{"compound": "Nb₂Ta₂HfN₅", "space_group": "I4mm, tetragonal", "system": "+1.5% (001) biaxial strain, out-of-plane dimension fixed", "method": "DFT (PBEsol)", "remark": "doubtful", "electronic DOS in a window of about ±0.2 eV centered on the Fermi energy [states/eV per atom]": 0.384, "strain energy [meV per atom]": 12.50}
{"compound": "SnIn₃Cu₂", "space_group": "Amm2, orthorhombic", "method": "SCAN", "electronic DOS in a window of about ±0.2 eV centered on the Fermi energy [states/eV per atom]": 0.355}
{"compound": "L21 InMnNi₂", "method": "AM05", "electronic DOS in a window of about ±0.2 eV centered on the Fermi energy [states/eV per atom]": 0.678, "Fermi-surface average of vF [10⁵ m/s]": 4.524, "spin polarization near the Fermi level [%]": -32.85, "largest local spin magnetic moment μ_spin [Bohr magnetons]": 3.398, "expt.": "ordered moment 3.7 μB (for Mn, 15 K, XMCD)"}
{"compound": "WAlN₂", "space_group": "P3̄m1, trigonal", "method": "SCAN", "electronic DOS in a window of about ±0.2 eV centered on the Fermi energy [states/eV per atom]": 0.222, "Fermi-surface average of vF [10⁵ m/s]": 7.602}